Formula & Space group & Case & Theory & Remark & Result & lab value \\
\hline
GaInS2 & R-3m & - & HSE06 hybrid DFT & - & E$_{form}$ -0.47 eV per atom & - \\
Ge1 Si2 Sn2 & R-3m, No. 166 & - & r2SCAN+SOC & - & density of states within about 0.2 eV of the Fermi energy 0.096 states/eV per atom & - \\
Al1 K1 O2 & Pna2$_1$, No. 33 & - & DFT (PBEsol) & - & V/N 14.5 Å3/atom & Al1 K1 O2 (Pbca): volume = 14.35 Å³/atom (diffraction) \\
Fe & Fm-3m, No. 225 & - & PET-OMAD-S (machine-learned potential) & - & V/N 9.9 Å3/atom & volume = 11.58 Å³/atom (diffraction) \\
Ba1 O2 V1 & R-3m, No. 166 & - & r2SCAN meta-GGA & not the ground state & magnetic moment per atom 0.71 Bohr magnetons per atom & - \\
S3 Y2 & C2/c, No. 15 & - & r2SCAN+SOC & - & V/N 25.9 Å3/atom & S3 Y2 (P21/m): volume = 23.57 Å³/atom (293 K, diffraction) \\
Ag2 Al3 Sr1 & P6/mmm, No. 191 & - & DFT (PBEsol) & - & bulk modulus 77 GPa & - \\
S & Cmcm, No. 63 & at 8 GPa & rVV10 & - & computed E$_{gap}$ 0.17 eV & S (orthorhombic, Fddd) at ambient pressure: band gap = 2.6 eV \\
KSrSb & P4/nmm & - & rVV10 & without LO-TO splitting & highest-frequency Γ mode without LO–TO splitting 140 cm^-1 & - \\
Ba1 In1 P1 & P3m1, No. 156 & - & BLYP+D3 & - & conduction-band effective mass 0.54 m_e & - \\
Al2 B5 N6 P1 & R3m, No. 160 & +3% biaxial strain in the (0001) plane & TM & doubtful: the gap is so narrow that the bands may be crossed or inverted & computed E$_{gap}$ 0.12 eV & - \\
BaAl2Te4 & Cccm & - & HSE06 hybrid DFT & - & computed direct band gap 2.454 eV & - \\
Ba1 Mg1 Sr2 & Fm-3m, No. 225 & - & PET-OMat-S (machine-learned potential) & - & aggregate compressional wave velocity V$_P$ 3.080 km s⁻¹; isotropic aggregate V$_S$ 1.948 km s⁻¹; θ$_D$ from the mean sound velocity 180.8 K & - \\
Ti2SbS & R3m & - & r2SCAN meta-GGA & - & ab-plane electron-phonon resistivity at 300 K 30.88 micro-ohm cm; ρ$_{ph}$(300 K) along c 29.40 micro-ohm cm; electron-phonon coupling constant λ 0.443; electronic mean free path at T = 300 K 4.712 nm & - \\
PbSb2O6-type CaSb$_2$O$_6$ & - & -4.5% biaxial strain in the (0001) plane & rev-vdW-DF2 & - & computed E$_{gap}$ 3.44 eV & unstrained CaSb2O6 (layered structure, P-31m): band gap = 3.6 eV \\
L12 MnPt$_3$ & - & +2% biaxial strain in the (111) plane & AM05 & - & density of states within about 0.2 eV of the Fermi energy 0.826 states/eV per atom; average electron speed at the Fermi level 3.963 10⁵ m/s; spin polarization around the Fermi energy 27.31 %; largest on-site spin moment 3.707 Bohr magnetons; ΔE vs. the undeformed cell 14.89 meV atom⁻¹; mean in-plane normal stress in the tension-positive convention 8.013 GPa & unstrained MnPt3 (Pm-3m): ordered moment = 3.6 μB (for Mn) \\
Ca2 Gd1 O3 & P-3m1, No. 164 & - & MACE-MPA-0 (machine-learned potential) & not the ground state & elastic modulus C$_{44}$ 57.67 GPa; Poisson's ratio (Hill) 0.243; aggregate compressional wave velocity V$_P$ 5.951 km s⁻¹; isotropic aggregate V$_S$ 3.467 km s⁻¹; θ$_D$ from the mean sound velocity 466.0 K & - \\
Al2 Ga3 N4 P1 & Cm, No. 8 & - & HISS & - & V/N 12.2 Å3/atom & - \\
RbLiGa2S4 & I-4 & +2% biaxial strain in the (100) plane & r2SCAN meta-GGA & - & ΔE vs. the undeformed cell 3.213 meV atom⁻¹; mean in-plane normal stress in the tension-positive convention 1.053 GPa & - \\
Ba3 O9 Sr1 Ta2 & P-3m1, No. 164 & +1.2% biaxial strain in the (10-10) plane & r2SCAN meta-GGA & - & lowest zone-center optical phonon frequency (negative if imaginary) -85.73 cm^-1 & - \\
Cs1 Rb1 Se1 Zn1 & F-43m, No. 216 & - & PBEsol+D3(BJ) & - & bulk modulus 20 GPa & - \\
YInTe2 & R-3m & - & r2SCAN0 & - & computed E$_{gap}$ 1.19 eV & - \\
In3GaPSb3 & Pm & - & SevenNet-l3i5 (machine-learned potential) & - & E$_{form}$ -0.13 eV per atom & - \\
MgCaSe2 & R3m & - & DFT (PBEsol) & - & bulk modulus 39 GPa & - \\